Sr2CuTeO6 (I4/m): calculated and measured properties

Debye temperature
- calculated, SevenNet-0 (machine-learned potential): 312.4 K
- calculated, r²SCAN+rVV10: 439 K
- calculated, r²SCAN+U, from the elastic constants: 427 K
- calculated, GGA-PBEsol: 406.5 K
- calculated, r2SCAN meta-GGA: 430 K
- expt.: 381 K (polycrystal, calorimetric, T^3 term of the heat capacity below 10 K)

Lattice constant c
- calculated, GGA-PBEsol: 8.553 Å
- calculated, GGA-PBE: 8.75 Å
- calculated, r2SCAN meta-GGA: 8.547 Å
- expt.: 8.466 Å (diffraction)
- expt.: 8.467 Å (powder XRD)

Volume
- calculated, HSE06 hybrid DFT: 12.54 Å³/atom
- calculated, r2SCAN meta-GGA: 12.56 Å³/atom
- calculated, r²SCAN+U: 12.56 Å³/atom
- calculated, SevenNet-0 (machine-learned potential): 13.05 Å³/atom
- calculated, LAK: 12.87 Å³/atom
- calculated, r²SCAN+U+rVV10: 12.42 Å³/atom
- calculated, MACE-MPA-0 (machine-learned potential): 13.13 Å³/atom
- calculated, GGA-PBEsol: 12.47 Å³/atom
- calculated, r²SCAN+rVV10: 12.41 Å³/atom
- calculated, GGA-PBE: 13.07 Å³/atom
- expt.: 12.49 Å³/atom (diffraction)

Lattice constant a
- calculated, GGA-PBEsol: 5.41 Å
- calculated, GGA-PBE: 5.471 Å
- calculated, r2SCAN meta-GGA: 5.424 Å
- expt.: 5.432 Å (powder XRD)

Highest zone-center phonon (calculated without LO-TO splitting)
- calculated, r²SCAN+U: 730 cm⁻¹
- calculated, r2SCAN meta-GGA: 711 cm⁻¹
- expt.: 750.6 cm⁻¹ (polycrystal, 295 K, Raman)